Computed values

Calculations on RbLiCd3O4 (Cm) (-0.5% uniaxial strain along [010]) with HSE06 yield a calculated band gap of 2.1 eV.

With MACE-MPA-0 (machine-learned potential), we obtain for NbFe2In (Fm-3m) (-1% biaxial strain in the (110) plane) a volume of 15 Å³/atom.

With HSE06, we obtain for monoclinic GeTiO₄ (Cc) (-1% (100) biaxial strain) a calculated smallest direct gap of 6.292 eV, an energy relative to the unstrained cell of 0.274 meV/atom and a mean in-plane stress, positive in tension of -0.145 GPa.

Calculations on tetragonal La₂Ni (I4/mcm) with MS0 yield a density of states within about 0.2 eV of the Fermi level of 1.022 states/eV per atom.

Calculations on rhombohedral strontium zinc oxide (R3̄m) with PBEsol yield a hole mass (harmonic mean over directions) of 1.323 m_e, a shear modulus (Hill average) of 14.61 GPa, a Young's modulus (Hill average) of 40.77 GPa, an elastic constant C11 of 84.12 GPa and an elastic constant C12 of 35.22 GPa.

With PBEsol, we obtain for tetragonal Cu₂CdSiS₄ (I4̄2m) a bulk modulus of 86 GPa.

With HSE06, we obtain for cubic MgAuAgIn (F4̄3m) a lowest optical phonon at the zone centre (negative if imaginary) of 72.34 cm⁻¹.

With r2SCAN, we obtain for rhombohedral CdGa₄Sb₄Se (R3m) a volume of 29 Å³/atom.

Calculations on monoclinic RhCu₂Sn (C2/m) with HSE06 yield a volume of 14 Å³/atom.

With PBEsol, we obtain for PbZn4S2Se3 (R3m) a hole mass (harmonic mean over directions) of 0.378 m_e.

With HSE06, we obtain for orthorhombic Si₃Se₄ (Pbam) (+1.6% uniaxial strain parallel to [010]) a calculated band gap of 0.0 eV.

Calculations on CrVO4-type aluminum phosphate with r2SCAN (remark: without LO-TO splitting) yield a highest zone-center phonon frequency of 1198 cm-1.

With HSE06, we obtain for tetragonal NaAlS₂ (I4̄2d) (in the AgAlS₂ lattice) a calculated band gap of 4.9 eV.

With evGW0@r2SCAN, we obtain for cubic MgZrIrTl (F4̄3m) (in the MgZrIrAl lattice) a calculated smallest direct gap of 1.484 eV.

With MACE-MPA-0 (machine-learned potential), we obtain for tetragonal CuMgZnAlTe₄ (I4̄) a transverse speed of sound in a polycrystal of 1.943 km/s and an elastic Debye temperature of 207.9 K.

Calculations on enargite (Cu₃AsS₄) (+1% (100) biaxial strain) with rev-vdW-DF2 yield a calculated band gap of 0.0 eV. In experiments on unstrained Cu3AsS4 (Pmn21), the band gap is 1.28 eV (powder, diffuse reflectance absorption edge).

Calculations on tetragonal lanthanum copper oxytelluride (P4/nmm) with r2SCAN yield a calculated band gap of 1.5 eV. Experimentally, it has a band gap of 2.31 eV (298 K, bulk sample).

With PET-OMAD-S (machine-learned potential), we obtain for tetragonal HfSi₅Mo₂Ru₄ (I4/mmm) (remark: without LO-TO splitting) a highest zone-center phonon frequency of 392 cm-1.

Calculations on BiAsO4 (I41/a) with PET-OMAD-S (machine-learned potential) yield a volume of 13 Å³/atom. When BiAsO4 (I41/a) is measured, the volume is 12.58 Å³/atom (diffraction).

With PBEsol, we obtain for monoclinic Hg₂Zn₂STe₂Se (Pm) (remark: without LO-TO splitting) a highest zone-center phonon frequency of 277 cm-1.

Calculations on orthorhombic MgCdZn₂O₄ (Cmmm) (shear strain of +0.75% between the [010] and [001] directions) with SevenNet-0 (machine-learned potential) (remark: without LO-TO splitting) yield a highest zone-center phonon frequency of 528 cm-1.

Calculations on monoclinic Nb₂WVC₄ (Cm) with HISS+SOC yield a calculated band gap of 0.0 eV.

With HSE06, we obtain for tetragonal SrCuSn₂Si (I4mm) (in the SrPtSn₂Si lattice) a calculated band gap of 0.0 eV.

With r2SCAN, we obtain for W2AlC (P63/mmc) a volume of 13 Å³/atom.

Calculations on trigonal Ru₂AlSi₂ (P3̄m1) with r2SCAN+rVV10 yield a volume of 14 Å³/atom.

With PBEsol, we obtain for Ca2ThTe3S (Amm2) a static dielectric constant of 13.

With r2SCAN, we obtain for orthorhombic LaYCo₂ (Amm2) a density of states within about 0.4 eV of the Fermi level of 0.580 states/eV per atom, a spin polarisation near the Fermi level of 6.82 %, a highest zone-centre vibration of the computed cell of 318.3 cm⁻¹, a largest spin moment on one atom of 1.260 μB and an energy of mixing from LaCo and YCo in the P63/mmc structure of 23.29 meV/atom.

Calculations on rhombohedral lead scandium niobate (R3̄) with r2SCAN yield a hole mass (harmonic mean over directions) of 0.669 m_e.

Calculations on Ca2LaNbO6 (C2/m) with PBEsol yield a volume of 14 Å³/atom.

Calculations on PbSnSe2 (P4/mmm) (+1.6% biaxial strain in the (001) plane) with r2SCAN yield a volume of 29 Å³/atom.

With HSE06, we obtain for HgZnSe2 (Cm) a calculated band gap of 0.9 eV.

With PET-OMAD-S+D3(BJ) (machine-learned potential), we obtain for orthorhombic InGaTeS₂ (Cmc2₁) a shear modulus (Hill average) of 27.09 GPa, a Young's modulus (Hill average) of 66.47 GPa, a highest zone-centre vibration of the computed cell of 377.0 cm⁻¹, an energy of mixing from InGaTe3 and InGaS3 in the Cmc21 structure of 5.069 meV/atom and a Poisson's ratio (Hill average) of 0.227.